Simulation summary

Formula & Space group & Case & measured & Theory & Remark & Result \\
\hline
A15 Ti3Ir & - & +1.5% uniaxial deformation along [110] & unstrained Ti3Ir (Pm-3n): volume = 15.64 Å³/atom (diffraction) & MACE-MPA-0 (machine-learned potential) & - & average volume per atom 15.4 Å^3/atom \\
HgZn6Te7 & R3m & - & - & MACE-MPA-0 (machine-learned potential) & - & C44 16.63 GPa; ν_VRH 0.310; v_L (polycrystal) 3.474 km/s; transverse elastic wave velocity in the polycrystal 1.822 km/s; Debye characteristic temperature from elastic data 193.5 K \\
Li2HSbS4 & P1 & - & - & LDA & - & calculated minimum direct energy gap 1.858 eV \\
FeCo5Ge3 & P6_3/mcm & - & - & EV93 & - & net magnetization 0.55 μB/atom \\
CuInNiSn2 & P3m1 & - & - & PBEsol & - & DOS within ~0.2 eV of E_F 0.403 states/eV per atom \\
MoSnPtTe6 & Cm & - & - & r2SCAN & - & density 7.513 g/cm^3; average nearest-neighbor distance 2.706 angstrom; unit-cell edge length a 13.95 angstrom; lattice parameter b 3.934 angstrom; length of lattice vector c 9.555 angstrom; lattice parameter β (conventional cell) 97.70 degrees \\
Ta7Ni6 & R-3m & - & - & EAM (force field) & - & bulk elastic modulus 150 GPa \\
U2PtC2 & I4/mmm & - & - & r2SCAN & - & DOS within ~0.2 eV of E_F 0.822 states/eV per atom; spin polarization ratio near the Fermi energy 49.19 %; largest local spin magnetic moment μ_spin 1.326 μ_B \\
BaSrHfS4 & Cmmm & - & - & HSE06 & - & unit-cell edge length a 6.966 angstrom; lattice parameter b 15.41 angstrom; length of lattice vector c 6.967 angstrom; density 4.724 g/cm^3; average nearest-neighbor distance 2.632 angstrom; shortest center-to-vertex distance in the S coordination polyhedron 2.460 angstrom \\
SrAuIn3 & I4mm & - & - & r²SCAN+D3(BJ)+SOC & - & formation energy -0.58 eV atom⁻¹ \\
LaCrO4 (lanthanum chromate(V)) & I4_1/a & ferromagnetic configuration & - & TASK & - & net magnetization 0.17 μB/atom \\
MgSnH6 & P312 & - & - & PBEsol & - & shear modulus (VRH average) 23.70 GPa; E_VRH 57.03 GPa; C11 55.67 GPa; C12 17.62 GPa; C13 17.21 GPa \\
Cu2GeS2Te & Imm2 & - & - & PBE0 & - & calculated electronic band gap 1.73 eV \\
Ga5AlP4As2 & Cm & - & - & LDA & - & hole eff. mass (directional harmonic avg.) 0.202 m_e \\
LuF3 (lutetium(III) fluoride) & Pm-3m & - & - & PBEsol & - & average volume per atom 19.4 Å^3/atom \\
Ag2InF5 & Cmcm & - & - & HSE06 & - & calculated electronic band gap 2.92 eV \\
ScTi2CrO6 & R3 & - & - & PBEsol+DMFT & - & largest long-lived d-shell local moment in the paramagnetic state 2.854 μ_B; largest instantaneous d-shell magnetic moment 2.995 μ_B \\
Au4NiCd & P4/mmm & - & - & PBEsol & - & average volume per atom 16.2 Å^3/atom \\
CsRb2ReO4 & P-42c & - & - & PBEsol & - & formation energy -1.68 eV atom⁻¹ \\
Ca4Al4P4CN3 & I4mm & on the lattice of Ca4Fe4P4CN3 & - & r2SCAN & - & DOS within ~0.4 eV of E_F 0.269 states/eV per atom \\
MnCu3Te4 & P-43m & - & - & LDA & - & calculated electronic band gap 0.00 eV \\
Ag2ZnSnS4 (AZTS) & P-42m & P-42m-ordered, unlike-pair fraction 33% & - & HSE06 & - & calculated electronic band gap 0.00 eV \\
VFeAs2 & Pmc2_1 & parallel spins & - & PBEsol & - & average volume per atom 13.9 Å^3/atom \\
wurtzite lithium bromide & - & at a pressure of 3 GPa & LiBr (Fm-3m) at ambient pressure: volume = 20.81 Å³/atom (diffraction) & r2SCAN & - & average volume per atom 22.6 Å^3/atom \\
C15 CaNi2 & Fd-3m & - & - & AM05 & - & DOS within ~0.2 eV of E_F 0.886 states/eV per atom \\
TcCuF6 & R-3 & - & - & PET-MAD-S 1.6 (machine-learned potential) & - & average volume per atom 12.1 Å^3/atom \\
CdAsI & P2_1/m & +1.5% biaxial strain parallel to (001) & - & rVV10 & - & calculated electronic band gap 0.00 eV \\
sinoite (disilicon dinitride oxide) & - & - & - & HSE06 & - & longest O–neighbour distance in the first coordination sphere 1.622 angstrom \\
BaFeSbO6 & P312 & ferromagnetic configuration & - & SCAN & doubtful: it includes the strain energy of another functional's geometry & formation energy -1.95 eV atom⁻¹ \\
Co3AgSn3 & Cm & - & - & PET-OMat-S (machine-learned potential) & without LO-TO splitting & highest-frequency Γ mode without LO–TO splitting 248 cm-1 \\
Ga9SnBi2 & P4/mmm & - & - & PBEsol & - & density 7.544 g/cm^3; average nearest-neighbor distance 2.985 angstrom; unit-cell edge length a 4.264 angstrom; length of lattice vector c 14.10 angstrom; ⟨d_NN⟩ (Ga site, 12-fold coordination) 3.127 angstrom \\
BaZrPbO5 & C2/c & - & - & r2SCAN & - & ⟨d_NN⟩ (Pb site, 4-fold coordination) 2.066 angstrom \\